compound & space group & case & experiment & method & mean atomic volume [Å³/atom] \\
\hline
UZrN2 & R-3m & - & - & DFT (PBEsol) & 12.8 \\
MgNiRhIn & F$\bar{4}$3m & - & - & DFT (r2SCAN) & 15.0 \\
Ir$_{10}$Cu$_{2}$Au$_{16}$Be$_{12}$Cd$_{2}$Al$_{3}$ & C2/m & - & - & DFT (r2SCAN) & 13.7 \\
Cd$_{2}$SiTe$_{4}$ & I$\bar{4}$ & - & - & r2SCAN+rVV10 & 32.4 \\
Th$_{2}$O$_{3}$Te & P4/nmm & - & - & r2SCAN+rVV10 & 18.9 \\
Ag3Zn2Al & P21/m & - & - & DFT (r2SCAN) & 15.8 \\
MgNi$_{7}$Hf$_{4}$O$_{16}$ & R$\bar{3}$m & - & - & hybrid DFT (HSE06) & 11.2 \\
YFe$_{5}$Sn & P4/nmm & - & - & DFT (r2SCAN) & 16.3 \\
Rb$_{3}$Ba$_{4}$Ca$_{8}$Si$_{5}$As$_{2}$ & P4/mmm & - & - & r2SCAN+rVV10 & 35.2 \\
Ag$_{8}$HgIn$_{8}$GeTe$_{7}$S$_{7}$ & P1 & - & - & HSEsol & 28.3 \\
GeTe$_{2}$ & P4$_{2}$/nmc & spin-unpolarized & - & r2SCAN+D4 & 33.0 \\
AgScSi$_{2}$O$_{6}$ & C2/c & - & - & hybrid DFT (HSE06) & 11.8 \\
Al$_{26}$O$_{38}$(O$_{2}$) & C2/m & - & - & DFT (r2SCAN) & 9.8 \\
Ca$_{3}$Y$_{2}$SiS$_{4}$ & C2/m & - & - & DFT (r2SCAN) & 23.5 \\
Re3TcGa2Al2Si4 & P4mm & - & - & DFT (r2SCAN) & 13.5 \\
VRu$_{2}$Os$_{3}$ & P$\bar{6}$2m & - & - & DFT (r2SCAN) & 13.7 \\
Ta$_{2}$N$_{3}$ & P6$_{3}$/mmc & - & - & DFT (r2SCAN) & 12.7 \\
CdZnSi2As4 & I-4 & - & - & r2SCAN+rVV10 & 22.4 \\
P$_{3}$N$_{3}$F$_{6}$ & Pnma & - & volume 15.15 Å³/atom (193 K, diffraction) & DFT (r2SCAN) & 15.0 \\
RbIn$_{9}$As$_{8}$Te$_{2}$ & P4$_{2}$/mmc & - & - & r2SCAN+rVV10 & 29.9 \\
Bi2OF4 & Cmcm & - & - & r2SCAN+rVV10 & 14.7 \\
MnCo$_{5}$Pt$_{4}$ & P$\bar{1}$ & - & - & DFT (r2SCAN) & 13.2 \\
CsZr12Si12Te8Se4I & Cmmm & - & - & r2SCAN+rVV10 & 22.5 \\
CsSc$_{4}$Se$_{6}$ & P2/m & - & - & DFT (r2SCAN) & 28.2 \\
TlNbO$_{4}$ & P2/c & - & - & hybrid DFT (HSE06) & 12.7 \\
Rb$_{8}$PbSn$_{3}$Te$_{12}$ & C2 & - & - & HSE06+D3 & 36.2 \\
GdMo5O8 & P21/c & - & - & r2SCAN+U & 12.7 \\
La6AsS5 & C2/m & - & - & DFT (r2SCAN) & 26.2 \\
Sc$_{2}$Ga$_{4}$O$_{9}$ & P$\bar{3}$c1 & - & - & DFT (r2SCAN) & 10.6 \\
ScTe & P6$_{3}$/mmc & - & - & r2SCAN+rVV10 & 25.1 \\
Na$_{2}$(NH$_{3}$)$_{2}$Te & C2/m & - & - & vdW-DF3-opt2 & 14.7 \\
Ca$_{3}$BiI$_{3}$ & P6$_{3}$/mmc & - & - & r2SCAN+rVV10 & 38.2 \\